Simulation summary

| Crystal | Symmetry | Case | expt. | Functional | Remark | Result |
|---|---|---|---|---|---|---|
| tetragonal ordered Cd$_{0.25}$Zn$_{0.75}$S | P-4m2, #115 | at the lattice parameters of CdZn$_3$Se$_4$ | Cd0.25Zn0.75S (alloy, P63mc): band gap = 3.2 eV (film, optical absorption) | hybrid DFT (HSE06) | - | computed E$_g$^dir 2.273 eV |
| rutile germanium dioxide | - | +1.5% [001]/[110] shear strain | unstrained GeO2 (rutile, P42/mnm): band gap = 4.6 eV (single crystal, spectroscopic ellipsometry) | hybrid DFT (HSE06) | - | computed E$_g$^dir 3.819 eV; total energy per atom referenced to zero strain 1.030 meV/atom; shear stress τ 2.373 GPa |
| tetragonal ScAg$_2$BO$_4$ | I-4, #82 | - | - | hybrid DFT (HSE06) | - | computed E$_g$^dir 2.943 eV |
| rhombohedral sodium hydride (NaH) | R3m, #160 | - | - | DFT (LDA) | - | computed E$_g$^dir 3.338 eV |
| HgZn4Te5 | I-4m2 | - | - | r2SCAN+SOC | - | computed E$_g$^dir 0.900 eV |
| GaAl2BN4 | I-4 | -3% biaxial strain in the (001) plane, other dimensions held | - | DD-RSH-CAM | - | computed E$_g$^dir 5.191 eV |
| trigonal LaLiS$_2$ | P-3m1, #164 | at the lattice parameters of LiYS$_2$ | - | SCAN0 | - | computed E$_g$^dir 3.576 eV |
| orthorhombic AlCd$_2$PN$_4$ | Pmn2$_1$, #31 | - | - | DFT (LDA) | - | computed E$_g$^dir 1.143 eV |
| Ga3AlP4 | P3m1 | - | - | hybrid DFT (HSE06) | - | computed E$_g$^dir 2.340 eV |
| rhombohedral Al$_3$In$_2$As$_4$P | R3m, #160 | - | - | hybrid DFT (HSE06) | - | computed E$_g$^dir 1.620 eV |
| orthorhombic Al$_3$PSb$_2$ | Imm2, #44 | +3% equibiaxial strain in (001) | - | hybrid DFT (HSE06) | - | computed E$_g$^dir 1.602 eV |
| monoclinic BiAlGaSb | Cc, #9 | +3% [001]/[010] shear strain | - | hybrid DFT (HSE06) | - | computed E$_g$^dir 0.332 eV |
| trigonal Sn$_3$S$_2$Se$_4$ | P3m1, #156 | - | - | r2SCAN-L | - | computed E$_g$^dir 1.211 eV |
| K3RbCdAs2 | R3m | - | - | hybrid DFT (HSE06) | - | computed E$_g$^dir 1.324 eV |
| cubic TaTl$_3$S$_4$ | I-43m, #217 | - | optical gap = 2.6 eV (optical transmittance edge) | DD-RSH-CAM | - | computed E$_g$^dir 3.675 eV |
| delafossite CuYO$_2$ | R-3m, #166 | (11-20) biaxial strain, ε$_∥$ = +2%, ε$_⊥$ = 0 | - | DD-RSH-CAM+SOC | - | computed E$_g$^dir 5.191 eV |
| trigonal Sn$_2$ZrS$_5$Se | P3m1, #156 | -0.8% equibiaxial strain in (0001) | - | LDA+SOC | - | computed E$_g$^dir 0.981 eV |
| monoclinic PbSn$_2$GeSe$_2$Te$_2$ | Pm, #6 | +1.6% equibiaxial strain in (001) | - | DFT (LDA) | - | computed E$_g$^dir 0.361 eV |
| KNbO3 | P4mm | -1.5% uniaxial strain along [001] | - | DFT (LDA) | doubtful | computed E$_g$^dir 2.178 eV |
| tetragonal AlNa$_2$F$_5$ | P4/mmm, #123 | - | - | sX-LDA | - | computed E$_g$^dir 8.629 eV |
| In2S3 | R-3c | -0.5% biaxial strain in the (10-10) plane | unstrained In2S3 (β, I41/amd): smallest direct gap = 2.03 eV (300 K, optical) | hybrid DFT (HSE06) | - | computed E$_g$^dir 1.717 eV; total energy per atom referenced to zero strain 0.410 meV/atom; half-trace of the in-plane stress tensor (compression negative) -0.592 GPa |
| In2GaAlO6 | P-6m2 | P = 20 GPa | - | PBEsol+D3(BJ) | - | computed E$_g$^dir 2.782 eV |
| monoclinic antimony trioxide (Sb$_2$O$_3$) | P2$_1$/c, #14 | - | Sb2O3 (Pccn): band gap = 3.32 eV (powder, UV-Vis diffuse reflectance) | GW (G0W0@HSE06) | - | computed E$_g$^dir 3.939 eV |
| rhombohedral ZnCaO$_2$ | R-3m, #166 | - | - | LDA+U | - | computed E$_g$^dir 2.798 eV |